Calculated properties

PtIr3GeSi3 (Pm), ε_[010] = +0.8%, uniaxial by PBEsol -> cell volume per atom 14.7 Å³ per atom
PtNi (R-3m) by PET-OMat-S (machine-learned potential) -> cell volume per atom 13.5 Å³ per atom
Sr3SiSe (P3m1) by vdW-DF-cx -> cell volume per atom 33.5 Å³ per atom
zinc-blende GaN (F-43m) by r2SCAN -> cell volume per atom 11.4 Å³ per atom; vs experimental value: GaN (P63mc): volume = 11.52 Å³/atom (diffraction)
NbMoSe3Te (P3m1) by rev-vdW-DF2 -> cell volume per atom 22.4 Å³ per atom
Mn2Co2OF6 (Fd-3m) by PBE+U -> cell volume per atom 12.2 Å³ per atom
Zr3N2O3 (Cmc21) by MACE-MPA-0 (machine-learned potential) -> cell volume per atom 14.8 Å³ per atom
PdNiSi2 (Pmc21), -1% uniaxial strain along [001] by MACE-MPA-0 (machine-learned potential) -> cell volume per atom 13.4 Å³ per atom
Nd2Li3Ag (R-3m) by PBEsol -> cell volume per atom 22.1 Å³ per atom
CoNi2Al3 (P4/mmm), +1% biaxial strain in the (001) plane by PBEsol -> cell volume per atom 11.8 Å³ per atom
AlB3N2Sb2 (P3m1) by LDA -> cell volume per atom 14.2 Å³ per atom
KLiTa2O6 (R3) by PBEsol -> cell volume per atom 12.3 Å³ per atom